| Formula | Space group | Theory | Remark | ω<sub>max</sub>(Γ) [cm-1] | measured |
|---|---|---|---|---|---|
| C15 TaV2 | Fd-3m | r2SCAN meta-GGA | without LO-TO splitting | 361 | - |
| Fe2O3 | Ia-3 | r2SCAN+U | without LO-TO splitting | 663 | highest zone-centre phonon = 635 cm⁻¹ (powder, Raman) |
| Li5Pt2H9 | I4/mcm | r2SCAN meta-GGA | without LO-TO splitting | 2123 | - |
| NiZr<sub>2</sub>P<sub>2</sub> | P6<sub>3</sub>/mmc, hexagonal | r2SCAN meta-GGA | without LO-TO splitting | 427 | - |
| Mg3GeTe4 | I-42m | r2SCAN+rVV10 | without LO-TO splitting | 259 | - |
| RhAl<sub>3</sub>S<sub>6</sub> | R-3, rhombohedral | r2SCAN meta-GGA | without LO-TO splitting | 398 | - |
| SnBiBS<sub>4</sub> | P2<sub>1</sub>, monoclinic | r2SCAN+rVV10 | without LO-TO splitting | 889 | - |
| Li<sub>2</sub>CoS<sub>2</sub>O<sub>8</sub> | P2<sub>1</sub>/c, monoclinic | r2SCAN+U | without LO-TO splitting | 1247 | - |
| h-InYO<sub>3</sub> | - | r2SCAN meta-GGA | without LO-TO splitting | 641 | highest zone-centre phonon = 611 cm⁻¹ (powder, 295 K, Raman) |
| ordered GaSe<sub>0.5</sub>S<sub>0.5</sub> | P-3m1, trigonal | r2SCAN+rVV10 | without LO-TO splitting | 343 | GaSe0.5S0.5 (alloy, layered hexagonal, P63/mmc): highest zone-centre phonon = 340 cm⁻¹ (Raman spectroscopy) |
| TiNa<sub>4</sub>O<sub>4</sub> | P-1, triclinic | r2SCAN meta-GGA | without LO-TO splitting | 768 | - |
| YSb<sub>3</sub>O<sub>9</sub> | P2<sub>1</sub>/m, monoclinic | r2SCAN meta-GGA | without LO-TO splitting | 863 | - |